{"formula": "L11 CuPt", "xc": "PBE", "average Fermi velocity [10⁵ m/s]": 7.585}
{"formula": "monoclinic HfSi₄Ti₂Zr", "sg": "Pm, #6", "case": "+2.25% biaxial strain in the (010) plane, other dimensions held", "xc": "PBEsol", "⟨dNN⟩ [Å]": 2.557, "min. Hf–1NN distance [Å]": 2.667, "longest Hf bond length in the first coordination shell [Å]": 2.907}
{"formula": "Fe6PtPd5", "sg": "P4/mmm", "xc": "PBE", "mean atomic volume [Å³ per atom]": 13.8}
{"formula": "orthorhombic Ge₅SiTa₁₀", "sg": "Fmm2, #42", "xc": "MACE-MPA-0 (machine-learned potential)", "mean atomic volume [Å³ per atom]": 16.4}
{"formula": "trigonal AlInSb₂", "sg": "P3m1, #156", "xc": "PBEsol", "remark": "doubtful", "mean atomic volume [Å³ per atom]": 31.6}
{"formula": "MgCuPBr", "sg": "P4/mmm", "xc": "r²SCAN", "mean atomic volume [Å³ per atom]": 18.4}
{"formula": "monoclinic As₄Ga₃In₃N₂", "sg": "Pm, #6", "xc": "MACE-MPA-0 (machine-learned potential)", "frequency of the lowest Γ-point optical mode (negative values denote imaginary frequencies) [cm^-1]": 46.71}
{"formula": "hexagonal BN", "sg": "P6̄m2, #187", "case": "+3% uniaxial strain along [11-20], other dimensions held", "xc": "LDA", "calculated Eg [eV]": 4.13, "experimental value": "unstrained BN (P-6m2): optical gap = 6.04 eV (deep-UV cryogenic micro-photoluminescence of the exciton)"}
{"formula": "trigonal Ga₂InO₆Sc", "sg": "P3̄m1, #164", "xc": "SevenNet-0 (machine-learned potential)", "mean atomic volume [Å³ per atom]": 11.7}
{"formula": "NbWSSe3", "sg": "P3m1", "xc": "r2SCAN+D3(BJ)", "calculated Eg [eV]": 0.00}
{"formula": "monoclinic CoNiRu₂Si₈", "sg": "Cm, #8", "xc": "PBE", "density of states within about 0.4 eV of the Fermi energy [states/eV per atom]": 0.297}
{"formula": "hexagonal Ca₃S₂Se", "sg": "P6̄m2, #187", "xc": "PBEsol", "frequency of the lowest Γ-point optical mode (negative values denote imaginary frequencies) [cm^-1]": 105.1, "mean electronic dielectric constant ε∞": 5.458, "mean long-wavelength refractive index": 2.336, "ne − no": 0.061}
{"formula": "Sr3NbRu2O9", "sg": "Cmmm", "xc": "PBE", "mean atomic volume [Å³ per atom]": 12.8}
{"formula": "hexagonal MoN₆W₅", "sg": "P6̄m2, #187", "case": "at 20 GPa", "xc": "MS2", "calculated Eg [eV]": 0.00}
{"formula": "orthorhombic Cd₄S₂SeTe", "sg": "Cmmm, #65", "xc": "LAK", "calculated Eg [eV]": 0.00}
{"formula": "hexagonal CuO₂Zn", "sg": "P6̄m2, #187", "xc": "PBEsol", "calculated Eg [eV]": 0.00}